At the SevenNet-l3i5 (machine-learned potential) level, In_Zn in HfCu4Zn4 in I4/mmm, #139 (1/12 substitution) shows a substitution energy E_sub of 0.42 eV.
According to rVV10, a nanosheet of Ta2CrS5Se in Cm, #8 (2-layer stack) has a cleavage energy of 0.45 J m⁻².
According to DD-RSH-CAM, Sn_Ge in pyrite-type GeN2 (1/8 substitution) has a calculated maximum gap around the Fermi energy of 3.811 eV and a calculated occupied-unoccupied gap of 3.811 eV.
At the r²SCAN level, the (1 1 1) surface plane of Ti2Co6B in Fm-3m, #225 (thickness t = 4.2 Å) (remark: doubtful) shows an average nearest-neighbour interatomic distance of 2.032 Å, a slab thickness between the outermost nuclei of 2.249 Å and a shortest interatomic contact of 1.916 Å.
According to HSE06, kesterite-type copper zinc germanium sulfide has a calculated maximum gap around the Fermi energy of 1.998 eV and a calculated occupied-unoccupied gap of 1.998 eV. As measured, it has a band gap of 2.07 eV (300 K, optical transmission).
According to SevenNet-0 (machine-learned potential), ordered Cd0.8Zn0.2Se0.8Te0.2 in C2, #5 has a V/N of 29.7 Å³ per atom.
At the LDA level, Ca2Mg2CuSe5 in Imm2, #44 (remark: doubtful: it includes the strain energy of another functional's geometry) shows a ΔE_mix vs. Immm Mg4CuSe5 and Immm Ca4CuSe5 of 23.36 meV/atom.
According to HSE06, Va_B^0 in Ba2Ir2BGe2 in C2/m, #12 (calculated in a cell of 28 atoms) has an electronic DOS in a window of about ±0.4 eV centered on the Fermi energy of 0.257 states/eV per atom.
According to r²SCAN, the (10-10) surface plane of Cs3Rb2AuBi2 in R-3m, #166 (thickness t = 5.5 Å) (remark: doubtful: the gap is so narrow that the bands may be crossed or inverted) has a calculated Eg (direct) of 0.041 eV.
According to PET-MAD-S 1.6 (machine-learned potential), RuWO5 in Amm2, #38 has a V/N of 12.9 Å³ per atom.
At the r²SCAN level, the (0 0 1) surface plane of clinopyroxene NaScGe2O6 (thickness t = 5.3 Å) shows an ionisation energy of 6.34 eV.
According to PET-OMat-S (machine-learned potential), Y4Ir2Pd in R-3m, #166 has a V/N of 23.1 Å³ per atom.
At the HSE06 level, Sb_Te (site 2 of 5) in MgHg5SeTe5 in P1, #1 (1/15 substitution) (remark: doubtful: it includes the strain energy of another functional's geometry) shows a substitution energy E_sub of 1.29 eV.
At the r²SCAN level, Al substituting for Sn in SnGe9 in I-4m2 (1 in 5) shows an electronic DOS in a window of about ±0.4 eV centered on the Fermi energy of 0.101 states/eV per atom.
At the PBEsol level, Zn_i^0 in ordered ZnSe0.8Te0.2 in Imm2, #44 (30-site supercell, all Δμ = 0 relative to the elemental phases) shows a defect formation energy of 2.45 eV.
At the HSE06 level, the (100) surface of RbLi2F3 in I4/mmm (9.6 Å film) shows a conduction band minimum below the vacuum level of 0.76 eV.
At the PBEsol+DMFT level, a thin film exposing the (0001) face of MnPt2Ni9 (~12 Å slab cut parallel to the {111} planes of the cubic parent structure) shows a largest local d moment surviving at long times in the paramagnet of 3.769 μB and a largest instantaneous d-shell moment m_inst of 3.881 μB.
At the LDA level, Co2Ni2PdPt5Cu6 in P1, #1 (remark: doubtful: it includes the strain energy of another functional's geometry) shows a formation enthalpy of 0.04 eV per atom.
At the BEEF-vdW level, Ga_Zn (site 1 of 5) in CuZn15 in P-6m2, #187 (1/45 substitution) (remark: doubtful: it includes the strain energy of another functional's geometry) shows a substitution energy E_sub of 0.22 eV.
At the HISS level, the (001) surface of Ti2GeO6 in P42/mnm (4.4 Å film) shows a calculated Eg (direct) of 3.699 eV.
At the PBEsol level, the (11-20) surface plane of MgCuP in P6_3mc, #186 (thickness t = 11.8 Å) shows a conduction band minimum below the vacuum level of 3.15 eV.
At the PBEsol+SOC level, ZrTaCoNi3 in R3m, #160 shows a ΔE_mix vs. F-43m ZrTaCo4 and F-43m ZrTaNi4 of -4.016 meV/atom.
At the r2SCAN+D4 level, Be_Sb in tetradymite-type Sb2SeTe2 in R-3m, #166 (1/14 substitution) (remark: doubtful) shows a substitution energy E_sub of 0.36 eV.
At the mBEEF level, Sr2TaNbO6 in Fm-3m shows a V/N of 13.2 Å³ per atom.
At the MACE-MPA-0 (machine-learned potential) level, Fe4Co3 in R-3m, #166 shows an isotropic shear modulus μ (Hill approximation) of 100.1 GPa, an E_VRH of 258.7 GPa, a C11 of 370.3 GPa, a C12 of 146.0 GPa, a C13 of 113.4 GPa and a C33 of 386.4 GPa.
At the HSE06 level, the (1 1 0) surface plane of Pd2Au3CuSn6 in C2/m, #12 (thickness t = 12.3 Å) shows an electronic DOS in a window of about ±0.2 eV centered on the Fermi energy of 0.380 states/eV per atom.
According to HSE12s, Va_C^0 (site 3 of 5) in NbW3MoC5 in P3m1, #156 (calculated in a cell of 40 atoms) has an electronic DOS in a window of about ±0.4 eV centered on the Fermi energy of 0.231 states/eV per atom.
At the optB88-vdW level, a neutral Ni-on-In antisite (next to 6 In, 2 Ni and 6 Rh) in Rh5NiIn6 in P2/m (24-atom cell, from the pure elements) (remark: doubtful: it includes the strain energy of another functional's geometry) shows a defect formation energy of 0.66 eV.
According to HSE06, the (101) surface of PtNi8 in I4/mmm (12.8 Å film) (remark: doubtful: the cells may be in different spin or electronic states, so their differences needn't come from the stated change) has a vacuum work function of 4.33 eV.
At the MS0 level, PtGaSi in P4/nmm shows an electronic DOS in a window of about ±0.4 eV centered on the Fermi energy of 0.307 states/eV per atom.
According to r2SCAN+SOC, a neutral Ge vacancy in Si4C3Ge in Pmn21 (32-atom cell) has an electronic DOS in a window of about ±0.4 eV centered on the Fermi energy of 0.106 states/eV per atom.
At the r2SCAN+rVV10+SOC level, Ca2TaPt3Si4 in P-4m2 shows an electronic DOS in a window of about ±0.4 eV centered on the Fermi energy of 0.375 states/eV per atom.